First-principles data

At the HSEsol level, HfTiInAl in P4mm shows a theoretical energy band gap of 0.0 eV.
According to PET-OMAD-S (machine-learned potential), monoclinic Ba2CN2I2 in #12 has an enthalpy of formation of -1.3 eV per atom.
At the GGA-PBEsol level, monoclinic LiAlTe2O8 in #12 (on the lattice of LiAlSe2O8) (remark: doubtful) shows a static dielectric constant of 11.
At the WC level, tetragonal intermetallic CoAu in #129 shows a total magnetic moment per atom of 0.8 μB/atom.
At the r²SCAN level, InNbO3 in R3m shows a lowest optical phonon frequency at Γ (imaginary shown as negative) of 85.74 cm⁻¹.
Experiment gives Se (P3221) a smallest direct gap of 1.95 eV (at an unstated temperature). According to HSE06+D3(BJ), rhombohedral Se in #148 has a theoretical minimum direct band gap of 2.064 eV.
In experiments on ScCo2Sn (Fm-3m), the saturation moment per atom is 0.255 μB (at 4.2 or 5 K). At the DFT-LDA level, cubic intermetallic ScCo2Sn in #225 shows a total magnetic moment per atom of 0.3 μB/atom.
At the r²SCAN+SOC level, rhombohedral Pb3Hg2SSe4 in #160 shows a theoretical minimum direct band gap of 0.299 eV.
According to HSE, rhombohedral lead scandium oxide (Pb3Sc4O9) in #148 has a lowest optical phonon frequency at Γ (imaginary shown as negative) of -128.0 cm⁻¹.
Experimentally, unstrained VB2 (P6/mmm) has a volume of 7.82 Å³/atom (diffraction). At the GGA-PBEsol level, AlB2-type VB2 in #191 (-1.5% uniaxial strain along [0001]) shows an atomic volume of 8 A^3/atom.
At the rSCAN level, orthorhombic zirconium titanium nitride (ZrTiN) in #65 shows a theoretical energy band gap of 0.0 eV.
According to GGA-PBEsol, Cd3HgTe4 in R3m (at 2 GPa) (remark: without LO-TO splitting) has a highest-frequency Γ mode without LO–TO splitting of 165 cm⁻¹.